{"formula": "GaSc4N5", "sg": "R-3m", "xc": "hybrid DFT (HSE06)", "calculated energy band gap [eV]": 1.41}
{"formula": "Ge5Si3", "sg": "R3m", "case": "[0001] axis strained uniaxially by +1.5%", "xc": "GFN1-xTB (tight binding)", "calculated energy band gap [eV]": 0.25}
{"formula": "MnRhSi", "sg": "Pnma", "xc": "DFT (PBE)", "calculated energy band gap [eV]": 0.00}
{"formula": "Ga3Al2As4Sb", "sg": "R3m", "case": "+0.8% equibiaxial strain in (0001)", "xc": "DFT (PBEsol)", "calculated energy band gap [eV]": 0.00}
{"formula": "Y2Cl3Br3", "sg": "Pm", "xc": "DFT (PBEsol)", "calculated energy band gap [eV]": 3.25}
{"formula": "GaAl2As3", "sg": "I-4m2", "case": "-2% biaxial strain in the (001) plane", "xc": "HSE06@PBE", "calculated energy band gap [eV]": 1.95}
{"formula": "YScGaN3", "sg": "Cm", "case": "-2% equibiaxial strain in (001)", "xc": "DFT (PBEsol)", "calculated energy band gap [eV]": 0.61}
{"formula": "Pb2GeSi", "sg": "C2/m", "case": "in the Sn2GeSi lattice", "xc": "WC", "calculated energy band gap [eV]": 0.00}
{"formula": "Cu3S2Se", "sg": "P3m1", "xc": "DFT (PBEsol)", "calculated energy band gap [eV]": 0.00}
{"formula": "Mg3ZnO4", "sg": "Pmm2", "case": "+1.5% equibiaxial strain in (010)", "xc": "HSE06@PBE", "calculated energy band gap [eV]": 3.53}
{"formula": "Sb2Se2Te", "sg": "R3m", "case": "+2% equibiaxial strain in (0001)", "xc": "hybrid DFT (HSE06)", "remark": "doubtful: the step to a band edge, which was taken from another method's bands, may not hold here", "calculated energy band gap [eV]": 0.15}
{"formula": "GaAlB2N4", "sg": "P3m1", "xc": "HSE06@PBE", "calculated energy band gap [eV]": 4.23}
{"formula": "CuSbCl4", "sg": "P2/m", "xc": "hybrid DFT (HSE06)", "calculated energy band gap [eV]": 1.49}
{"formula": "Cs4InNbBr12", "sg": "R-3m", "case": "[11-20] axis strained uniaxially by +1.6%", "xc": "DFT (PBE)", "calculated energy band gap [eV]": 0.60}
{"formula": "SnPtSe4", "case": "two-dimensional structure", "xc": "DFT (PBE)", "calculated energy band gap [eV]": 0.85}
{"formula": "Ga2TeSe", "sg": "P-6m2", "case": "under 1 GPa pressure", "xc": "hybrid DFT (HSE06)", "calculated energy band gap [eV]": 0.92, "observed": "GaTe0.5Se0.5 (alloy, monoclinic, C2/m): band gap 1.8 eV (nanostructure, photoluminescence)"}